According to r2SCAN, GaMn3As2 (Cmcm, no. 63) (remark: the magnetic order is undecided) has a net magnetic moment of 0.00 μB per atom.

According to PBE, RuIr2Zn (P63/mmc) (no spin) has a bulk modulus of 261 GPa.

According to r2SCAN, β-hafnium nitride bromide has a formation energy of -1.92 eV per atom.

At the r2SCAN level, MnMg2PBr3 (P3m1, no. 156) shows a formation energy of -1.32 eV per atom.

At the PBE level, Ba3Cr4Mn2As6 (Immm) shows a density of 5.98 g/cm³, an energy above competing phases of 6 meV/atom, a cohesive energy of 3.75 eV/atom and a states at Fermi level of 0.50 per eV per atom.

According to r2SCAN+rVV10, Ni4Ba3C16 (Fmmm, no. 69) has a density of 4.25 g/cm³, an energy above competing phases of 89 meV/atom, a cohesive energy of 6.55 eV/atom and a states at Fermi level of 0.39 per eV per atom.

At the r2SCAN+U+rVV10 level, Mn3ZnF8 (C222, no. 21) shows a density of 3.75 g/cm³ and an energy above competing phases of 56 meV/atom.

At the r2SCAN+rVV10 level, Al2PbS4 (I422, no. 97) (nonmagnetic calculation) shows a computed band gap of 2.61 eV.

At the r2SCAN+U level, FeNa4O2F3 (P-3m1, no. 164) shows a net magnetic moment of 0.50 μB per atom.

According to r2SCAN, Co2PaSi2 (I4/mmm, no. 139) has a largest atomic moment of 0.92 μB, a magnetisation of 0.19 T, a size of the spin polarisation at Fermi level of 21 % and a lead of parallel spins over the best other order of 27.3 meV per magnetic atom.

According to r2SCAN, Al4AuTmGe2 (R-3m, no. 166) has a volume of 19.4 Å³ per atom.

In the lab, Cr4KO8 (I4/m) shows a saturation moment per atom of 0.68 μB. At the r2SCAN level, Cr4KO8 (I4/m, no. 87) shows a net magnetic moment of 0.69 μB per atom.

According to PBE, K2Cr5S8 (R-3m) has a formation energy of -0.73 eV per atom.

According to r2SCAN, VBO4 (I-4, no. 82) has an energy above competing phases of 10 meV/atom.

At the r2SCAN+rVV10 level, MnGeI (P-3m1) shows a density of 5.59 g/cm³, an energy above competing phases of 224 meV/atom, a cohesive energy of 3.23 eV/atom and a states at Fermi level of 0.09 per eV per atom.

According to r2SCAN+U, MoNa2F6 (C2/m, no. 12) has a density of 2.48 g/cm³ and an energy above competing phases of 51 meV/atom.

At the PBE level, Ru7Nb2Ho2Ge6 (Fmmm, no. 69) (nonmagnetic calculation) shows a shear modulus of 94 GPa and a Young's modulus of 239 GPa.

At the r2SCAN level, HfKF5 (Pnma, no. 62) shows a volume of 17.3 Å³ per atom.

According to G0W0@r2SCAN, NaGeCl3 (R3c, no. 161) has a computed excess of the least direct gap over the band gap by G0W0, before the exciton of 0.04 eV.

At the r2SCAN level, lithium barium fluoride (LiBaF3) (P6_3/mmc, no. 194) shows a volume of 12.7 Å³ per atom.

According to HSE06, HfK4Se4 (I-42m, no. 121) has a formation energy of -1.37 eV per atom.

At the r2SCAN+rVV10 level, platinum(IV) bromide (PtBr4) (Fdd2, no. 43) shows a volume of 26.1 Å³ per atom.

According to r2SCAN, Pt7Pd3Mn6 (Pm-3m, no. 221) has a volume of 14.9 Å³ per atom.

According to r2SCAN, alpha-LiAlO2 (R-3m) has a bulk modulus of 156 GPa.

At the HSE06 level, Cs2Pd3Se4 (Fmmm) shows a computed band gap of 1.84 eV.

At the PBE0 level, beryllium metaphosphate (BeP2O6) (Fdd2, no. 43) shows a formation energy of -2.44 eV per atom.

At the r2SCAN+U level, Ti2CoO4 (C2/m, no. 12) shows a computed least direct gap of 0.95 eV.

At the r2SCAN level, Cd3Sr (P6_3/mmc, no. 194) shows a volume of 27.5 Å³ per atom.

Experimentally, TlInS2 (monoclinic layered, C2/c) has a smallest direct gap of 2.28 eV (300 K, optical measurements). According to HSE06, TlSe-type TlInS2 (I4/mcm) has a computed least direct gap of 1.53 eV, a density of 6.00 g/cm³ and an energy above competing phases of 26 meV/atom.

According to HSE06, Co2BaO4 (Cmc2_1, no. 36) has a largest atomic moment of 2.82 μB, a magnetisation of 0.00 T and a lead of parallel spins over the best other order of -223 meV per magnetic atom.

According to r2SCANh, FeBiSr2O6 (P2_1/c, no. 14) has a computed band gap of 1.68 eV.

When TiO2 (P42/mnm) is measured, the volume is 10.40 Å³/atom (diffraction). According to r2SCAN, hollandite titanium dioxide (I4/m, no. 87) has a volume of 12.8 Å³ per atom.